Formula, Symmetry, System, experiment, Method, Remark, Result
Sc₂CSe, R3̄m, -, -, revPBE, -, density of electronic states g(E) within roughly 0.2 eV on either side of the Fermi level 0.081 states/eV per atom
ilmenite-type MnNiO₃, -, "neutral oxygen vacancy, calculated in a cell of 40 atoms", -, DFT (PBEsol), -, "avg. 1NN radial relaxation around the defect (+ outward, − inward) -0.003 Å; maximum change in position of a host atom 0.073 Å"
sodium tin sulfide Na₄SnS₄, P4̄2₁c, "(001) slab, 6.9 Å thick film", -, PET-OMat-S (machine-learned potential), -, surface energy per unit area 0.34 J/m2
ruthenium nickel germanide RuNiGe₂, P2₁, "(001) slab, 4.7 Å thick film", -, revPBE, -, work function 4.38 eV
WSeTe, R3m, "nanosheet, 2-layer-thick film", -, DFT (LDA), doubtful, electron affinity χ 4.74 eV
zirconium telluride ZrTe₂, P3̄m1, "nanosheet, 1 layer thick", -, DFT (LDA), -, cleavage energy 0.31 J/m2
SnSi₂Ge₃, Cm, "(010) slab, 6.1 Å film with H-terminated surfaces", -, DFT (PBEsol), -, "distance between the slab's top and bottom atomic planes, not counting H 4.145 Å; smallest separation between two non-hydrogen atoms 2.343 Å"
cobalt iron nickel phosphide Co₃FeNi₂P₄, Pm, -, -, DFT (r2SCAN), doubtful: it includes the strain energy of another functional's geometry, ΔEf -0.42 eV atom⁻¹
NaScSTe, R3m, "(11-20) surface, 6.0 Å film", -, DFT (PBEsol), -, ionization potential 4.45 eV
Sn₂SSe, R3̄m, "(112̄0) slab, 8.4 Å thick film", -, DFT (r2SCAN), -, theoretical energy gap 1.10 eV
rhombohedral Bi, R3̄m, "(112̄0) slab, 6.9 Å thick film", -, DFT (PBE), -, electron affinity χ 4.26 eV
HfGeO4, P2/c, "(001) surface, 9.9 Å film", -, DFT (PBEsol), -, ionization potential 5.76 eV
PtPd5Si3, Amm2, -, -, DFT (PBE), without LO-TO splitting, highest Γ-point phonon frequency 361 cm⁻¹
magnesium zinc oxide MgZn₂O₃, Immm, "neutral magnesium antisite on the zinc site, calculated in a cell of 30 atoms", "MgZn2O3 (alloy, P63mc): band gap 3.99 eV (film, optical transmission)", mBJ, -, theoretical largest Eg near the Fermi energy 3.849 eV; theoretical E_LUMO − E_HOMO 3.849 eV
gallium selenide GaSe, P6̄m2, -, formation enthalpy -159 kJ/mol (298 K), r²SCAN+D3(BJ), doubtful: it includes the strain energy of another functional's geometry, ΔEf -0.68 eV atom⁻¹
Zn₃S₂Se, P3m1, -, -, Stillinger-Weber (force field), -, volume 20.9 Å³ per atom
hafnium vanadium telluride HfVTe₄, P2/m, "vanadium-site iron, 1 of 4 replaced", -, rev-vdW-DF2, -, density of electronic states g(E) within roughly 0.4 eV on either side of the Fermi level 0.627 states/eV per atom; near-EF spin polarization 17.01 %; total spin moment per cell 5.504 μ_B; largest local spin magnetic moment μ_spin 1.514 μ_B
S, P3221, "Sb substituting for S, 1 in 27", undoped S (Fddd): band gap 2.6 eV (300 K), DFT (PBE), -, theoretical largest Eg near the Fermi energy 0.912 eV; theoretical E_LUMO − E_HOMO 0.717 eV
Nb4TeS3Se4, -, sheet, -, hybrid DFT (HSE06), doubtful: this k-mesh is coarse for a metal, work function 4.81 eV
GeSi₃O₈, Immm, "germanium-site antimony, 1 of 4 replaced", -, DFT (LDA), -, total spin moment per cell 0.926 μ_B; largest local spin magnetic moment μ_spin 0.561 μ_B
intermetallic RuAl₂, I4/mmm, "neutral aluminum antisite on the ruthenium site, (001) biaxial strain ε = -0.5%, 27-atom cell, Ru-rich limit", -, MACE-MPA-0 (machine-learned potential), -, formation energy E_f 4.14 eV
B₃Al₂As₅, C2, "(100) slab, 16.5 Å thick film", -, DFT (r2SCAN), -, mean nearest-neighbour distance 2.170 Å; film thickness t from the outermost nuclear positions 16.00 Å; minimum atomic pair distance r_min 2.003 Å
intermetallic ScAg₂, -, "(100) slab, around 7 angstroms thick, outermost silver swapped out for mercury", -, hybrid DFT (HSE06), -, theoretical energy gap 0.00 eV
alpha-AgF2, Pbca, "sheet, 1 layer", -, PBE+D3(BJ), -, mean nearest-neighbour distance 2.100 Å; height difference Δz between the highest and lowest atoms 1.841 Å; unit-cell edge length a 3.946 Å; b 5.980 Å
In₂Al₂S₅O, C2, "(100) slab, 9.1 Å thick film", -, DFT (r2SCAN), -, electron affinity χ 4.45 eV
SbVTeSe3, -, sheet, -, DFT (PBEsol), doubtful, work function 5.08 eV
Cd₃SSe₂, R3, -, -, DFT (PBEsol), -, ΔEf -0.57 eV atom⁻¹
intermetallic La₂MnGa₆, -, "(111) slab, thickness t ≈ 10 Å (ordered-cell indices), Al substitution at the outermost Ga sites", -, DFT (PBEsol), -, net spin moment 0.22 Bohr magnetons per atom
Be₃CdS₃Se, R3m, "(112̄0) slab, 7.2 Å thick film", -, DFT (r2SCAN), -, electron affinity χ 3.21 eV
Sc3Al2N5, C2/m, "(100) surface, 17.6 Å film", -, DFT (r2SCAN), -, ionization potential 4.10 eV
Ga₃P₂As, P3m1, "(112̄0) slab, 7.8 Å thick film", -, PET-OMat-S+D3(BJ) (machine-learned potential), -, surface energy per unit area 0.93 J/m2
HfNbCrN3, P3m1, "(11-20) surface, 7.9 Å film", -, DFT (PBE), doubtful, density of electronic states g(E) within roughly 0.2 eV on either side of the Fermi level 0.594 states/eV per atom